{"compound": "BiSc2Sb", "space_group": "No. 123", "method": "r²SCAN+rVV10", "net magnetic moment μ [μB/atom]": 0.00}
{"compound": "lead(II) metavanadate (PbV2O6)", "space_group": "No. 12", "method": "HSE", "calculated bandgap [eV]": 3.15, "measured": "PbV2O6 (Pnma): band gap = 2.6 eV"}
{"compound": "Tl3KF4", "space_group": "No. 99", "method": "vdW-DF-cx", "cell volume per atom [Å³/atom]": 20.8}
{"compound": "Ni2TlSe3", "space_group": "No. 166", "method": "r²SCAN+rVV10", "mass per unit volume [g cm⁻³]": 7.41, "energy relative to the most stable decomposition products [meV/atom]": 9, "crystal binding energy relative to isolated atoms [eV per atom]": 3.78}
{"compound": "Os2ThSiC", "space_group": "No. 63", "method": "r²SCAN", "cell volume per atom [Å³/atom]": 15.9}
{"compound": "K2ZrS3", "space_group": "Cmc21", "method": "r²SCAN+rVV10", "cell volume per atom [Å³/atom]": 28.5}
{"compound": "BaP8", "space_group": "No. 2", "system": "gap: HSE06, wavelength: 589, thickness: 500", "method": "r²SCAN with independent particles and HSE06's gap, at long wavelengths", "zero-frequency IPA refractive index n(0)": 3.39, "long-wavelength birefringence in the independent-particle approximation": 0.421}
{"compound": "CaTe3", "space_group": "P4/mmm", "method": "r²SCAN+rVV10", "smallest principal plasma frequency ħω_p [eV]": 7.49, "solar absorptance of a flat surface [%]": 14, "−ε1/ε2 at 633 nm": 8.95, "spectral reflectance at 633 nm [%]": 94, "daylight transmittance at a film thickness of 10 nm [%]": 74, "polarization contrast in reflectance at 633 nm [points]": 4}
{"compound": "NaCl-type terbium monoselenide", "method": "r²SCAN", "cell volume per atom [Å³/atom]": 24.0, "measured": "volume = 23.65 Å³/atom (diffraction)"}
{"compound": "In2Ru2LaB", "space_group": "No. 123", "method": "r²SCAN", "α²F-weighted log-average phonon energy from r2SCAN [meV]": 12.5, "λ⟨ω²⟩ [meV²]": 73}
{"compound": "Na3La3Sn2Se8", "space_group": "R3m", "method": "r²SCAN", "minimum directional electron effective mass [m_0]": 0.32, "largest principal value of the conduction-band effective mass tensor [m_0]": 0.40, "conduction-band density of states effective mass [m_0]": 0.34, "energy separation to the next conduction band at the CBM [eV]": 0.17, "minimum energy separation to the next conduction band for states near the CBM [eV]": 0.13, "splitting between the spin-up and spin-down conduction band minima [eV]": 0.00}
{"compound": "CaLiAs", "space_group": "No. 62", "method": "r²SCAN+rVV10", "mass per unit volume [g cm⁻³]": 3.34, "energy relative to the most stable decomposition products [meV/atom]": -85}